Calculations on 2H-AgGaO2 (P6_3/mmc) with PBEsol (remark: without LO-TO splitting) yield a highest zone-center phonon frequency of 684 cm-1. In the lab, AgGaO2 (3-layer polytype, R-3m) shows a highest zone-centre phonon of 674 cm⁻¹ (powder, Raman). With PBE, we obtain for Zn2SSe (P63mc) a volume of 22 Å³/atom. Calculations on Ga4PAs2Sb (Cm) with PBEsol yield a formation energy of -0.3 eV/atom. With PBE, we obtain for ordered GaAs0.2Sb0.8 (Imm2) (-1.5% [100] uniaxial strain) an energy relative to the unstrained cell of 1.759 meV/atom and a uniaxial stress, positive in tension of -1.240 GPa. Calculations on orthorhombic V2O5 (Pmmn) (at 0.5 GPa) with PET-OMat-S+D3(BJ) (machine-learned potential) yield a volume of 13 Å³/atom. Measurements on V2O5 (Pmmn) at ambient pressure find a volume of 12.80 Å³/atom (292 K, diffraction). With rigid-ion Morse (force field), we obtain for MgCoO2 (P3m1) (remark: not the ground state; without LO-TO splitting) a highest zone-center phonon frequency of 609 cm-1. Calculations on Li2AuIn (F-43m) with PBEsol yield a density of states within about 0.2 eV of the Fermi level of 0.302 states/eV per atom, a mean Fermi velocity of 10.64 10⁵ m/s, a Drude plasma energy (mean over directions) of 7.483 eV and a resistivity times mean free path, ρλ (mean over directions) of 9.680 10⁻¹⁶ Ω m². With MACE-MPA-0 (machine-learned potential), we obtain for BaSrZrTiO6 (Pmm2) a formation energy of -3.3 eV/atom. With vdW-DF-C09, we obtain for Y2Al5BN8 (P3m1) (at 3 GPa) a mean electron effective mass of 0.36 m_e. With GFN1-xTB (tight binding), we obtain for AlAs ((001)-plane biaxial strain: -3%) a lowest optical phonon at the zone centre (negative if imaginary) of 350.8 cm⁻¹. With PBEsol, we obtain for a nanosheet of GaSbSTe2 (remark: doubtful) an ionization energy of 5.7 eV. Calculations on a nanosheet of ordered GeS0.5Se0.5 with WC (remark: doubtful) yield a mean electron effective mass of 0.19 m_e. With MACE-MPA-0 (machine-learned potential), we obtain for Li4CaSe2I2 (P4/mmm) (remark: without LO-TO splitting) a highest zone-center phonon frequency of 425 cm-1. Calculations on ZrVSiGe (Pmm2) (at 2.5 GPa) with PBEsol yield a longest distance from Ge to its first shell of neighbours of 3.073 Å and a change in volume of -1.701 %. With PBEsol, we obtain for Ga3N2As (P3m1) (+1% biaxial strain in the (0001) plane, other dimensions held) a density of states within about 0.2 eV of the Fermi level of 0.127 states/eV per atom, an energy relative to the unstrained cell of 1.862 meV/atom and a mean in-plane stress, positive in tension of 2.617 GPa. Calculations on CuGeAlAs2 (Pmmm) with SevenNet-l3i5 (machine-learned potential) yield a lowest optical phonon at the zone centre (negative if imaginary) of -49.36 cm⁻¹.